First-principles data

Within r²SCAN, triclinic Cd2PbS2Se (P1) (remark: without LO-TO splitting) is found to have a maximum zone-center phonon frequency (no LO-TO splitting) of 264 1/cm.

orthorhombic Lu3GeSe2 (Immm) was studied in r²SCAN (remark: without LO-TO splitting), where its maximum zone-center phonon frequency (no LO-TO splitting) equals 213 1/cm.

monoclinic Sr2AlGeP (P21/m) was studied in PET-OMAD-S (machine-learned potential) (remark: without LO-TO splitting), where its maximum zone-center phonon frequency (no LO-TO splitting) equals 355 1/cm.

orthorhombic ordered Mg0.2Cd0.4Zn0.4S (Imm2) ((001)-plane biaxial strain: +1%) was studied in PET-OMat-S (machine-learned potential) (remark: without LO-TO splitting), where its maximum zone-center phonon frequency (no LO-TO splitting) equals 366 1/cm.

Within HSE06, In3BN2P2 (P-4m2) (-0.75% biaxial strain in the (001) plane) (remark: without LO-TO splitting) is found to have a maximum zone-center phonon frequency (no LO-TO splitting) of 670 1/cm.

Within r²SCAN, trigonal ordered Mg0.25Cd0.25Zn0.5Te (P3m1) (remark: without LO-TO splitting) is found to have a maximum zone-center phonon frequency (no LO-TO splitting) of 275 1/cm.

Within PBEsol, cubic Ti3PtN (Pm-3m) (remark: without LO-TO splitting) is found to have a maximum zone-center phonon frequency (no LO-TO splitting) of 687 1/cm.

monoclinic RbAg2AuS2 (C2/m) ((010)-plane biaxial strain: +1.6%) was studied in r²SCAN (remark: without LO-TO splitting), where its maximum zone-center phonon frequency (no LO-TO splitting) equals 346 1/cm.

Within r²SCAN, tetragonal NaLiRaSnSe4 (I-4) (remark: without LO-TO splitting) is found to have a maximum zone-center phonon frequency (no LO-TO splitting) of 314 1/cm.

ZnO (R3m) was studied in PBEsol (remark: without LO-TO splitting), where its maximum zone-center phonon frequency (no LO-TO splitting) equals 538 1/cm. In experiments on ZnO (P63mc), the highest zone-centre phonon is 551.7 cm⁻¹ (single crystal, 10 K, inelastic neutron scattering).

tetragonal ordered In0.2Ga0.8P0.6As0.4 (I-4m2) was studied in r²SCAN (remark: without LO-TO splitting), where its maximum zone-center phonon frequency (no LO-TO splitting) equals 368 1/cm.

trigonal InGa5P5Sb (P3m1) ((0001)-plane biaxial strain: +1.2%) was studied in PBEsol (remark: without LO-TO splitting), where its maximum zone-center phonon frequency (no LO-TO splitting) equals 366 1/cm.